According to GW (G0W0@PBE), antifluorite Li2Te [Fm-3m] (-4.5% uniaxial strain along [001], other dimensions held) has a theoretical energy gap of 3.5 eV.
According to PBE, MnFeAlAs [P21] (+2% uniaxial strain along [100]) has a theoretical energy gap of 0.0 eV.
At the GW (G0W0@PBE) level, zinc blende GaAs [F-43m] (+1% biaxial strain in the (110) plane) shows a theoretical energy gap of 0.8 eV. In experiments on unstrained GaAs (zincblende, F-43m), the band gap is 1.4 eV.
At the RPBE level, GaVS4 [Cmmm] (at 7.5 GPa) shows a theoretical energy gap of 0.0 eV.
At the optB88-vdW level, NbWMoS6 [Cm] shows a theoretical energy gap of 0.0 eV.
According to r2SCAN, Mg2BiSb3O12 [Cmm2] has a theoretical energy gap of 1.2 eV.
At the PBE level, Ti3Pt3Ge2Si [I-4m2] shows a theoretical energy gap of 0.9 eV.
According to PBE, HfWO5 [I4mm] has a theoretical energy gap of 1.4 eV.
At the HSE06+D3(BJ) level, Zn2AsI [R3m] shows a theoretical energy gap of 1.2 eV.
At the B3LYP level, AlSb [F-43m] (+1.5% uniaxial strain along [001]) shows a theoretical energy gap of 2.4 eV. As measured, unstrained AlSb (zincblende, F-43m) has a band gap of 1.63 eV.
According to HSE06@PBE, Lu2Si2O7 [C2/m] has a theoretical energy gap of 6.6 eV. When it is measured, the optical gap is 7.15 eV (10 K, exciton peak in synchrotron VUV luminescence excitation).
At the LDA level, 2H-SnS2 shows a theoretical energy gap of 1.0 eV. Experiment gives it a band gap of 2.1 eV (berndtite).
At the PBE+D3(BJ) level, V2S2SeTe [P3m1] (on the lattice of Sn2S2SeTe) shows a theoretical energy gap of 0.0 eV.
According to HSE06@PBE, SrCaHf2O6 [P4/mmm] (at 6 GPa) has a theoretical energy gap of 5.6 eV.
According to HSE06@PBE, 2H-SiC [P63mc] (-2% biaxial strain in the (11-20) plane) has a theoretical energy gap of 3.2 eV. Experiment gives unstrained SiC (2H, P63mc) a band gap of 3.3 eV (indirect).
According to HSEsol, SnSi2O6 [C222] has a theoretical energy gap of 5.2 eV.